First-principles data

With HSEsol, we obtain for a two-dimensional (2D) nanosheet of platinum(IV) selenide (+0.5% uniaxial strain in its plane, at right angles to a shortest lattice vector) an ionization potential of 6.19 eV.

Calculations on TiSi3C4 (P3m1) (at 1.5 GPa) with PBE yield a computed band gap of 0.85 eV.

With PW91, we obtain for cobalt monogermanide (F-43m) (remark: doubtful: it includes the strain energy of another functional's geometry) an energy relative to the C2/m structure of 666.9 meV/atom.

Calculations on CoNiGeSi (P2_1) (+2.4% uniaxial strain along [100]) with PET-OMat-S (machine-learned potential) yield an energy relative to the unstrained cell of 3.048 meV/atom and a uniaxial stress, positive in tension of 3.255 GPa.

With vdW-DF, we obtain for Nb3W4Mo (Cmm2) a volume of 17.3 Å³ per atom.

Calculations on CsCrS2 (R-3m) with r2SCAN yield a shear modulus (Hill average) of 36.36 GPa, a Young's modulus (Hill average) of 90.06 GPa, an elastic constant C11 of 112.8 GPa, an elastic constant C12 of 28.83 GPa, an elastic constant C13 of 29.21 GPa and an elastic constant C33 of 116.4 GPa.

Calculations on a sheet of CaHI (on the lattice of CaHBr) with PBEsol yield a hole mass (harmonic mean over directions) of 0.478 m_e.

Calculations on NaIn (Pm-3m) with LDA (remark: doubtful: it includes the strain energy of another functional's geometry) yield an energy of formation of -0.05 eV per atom.

With PET-MAD-S 1.6+D3(BJ) (machine-learned potential), we obtain for CdZnSSe (P3m1) an energy of formation of -0.85 eV per atom.

In the lab, InP (F-43m) shows a static permittivity of 12.4 (300 K). Calculations on zinc-blende InP (F-43m) with PBEsol+D3(BJ) (remark: doubtful) yield a static permittivity of 14.2.

Calculations on Sc3TiN4 (Pm-3m) with SevenNet-0 (machine-learned potential) yield a bulk modulus of 207 GPa.

With r2SCAN, we obtain for W3MoIr2Cu2 (Pm) (+1.5% biaxial strain in the (010) plane) a lattice constant a of 5.435 Å, a lattice constant b of 4.404 Å, a lattice constant c of 5.589 Å, a density of 16.37 g/cm³, a mean distance to the nearest neighbour of 2.680 Å and a shortest distance from Cu to its first shell of neighbours of 2.673 Å.

Calculations on PbCdTe2 (P-6m2) with PBE+D3(BJ) yield a computed band gap of 0.00 eV.

With GLLB-SC, we obtain for BaSrHf2O6 (P4/mmm) (+2% biaxial strain in the (100) plane, other dimensions held) (remark: doubtful) a hole mass (harmonic mean over directions) of 1.515 m_e.

With r2SCAN+rVV10, we obtain for Ti2SSe3 (P3m1) a density of states within about 0.2 eV of the Fermi level of 0.221 states/eV per atom.

Experiment gives YNi3 (R-3m) an ordered moment of 0.057 μB (for Ni, neutron diffraction). Calculations on YNi3 (Pm-3m) with r2SCAN+rVV10 yield a density of states within about 0.2 eV of the Fermi level of 0.713 states/eV per atom, a mean Fermi velocity of 2.769 10⁵ m/s and a largest spin moment on one atom of 0.214 μB.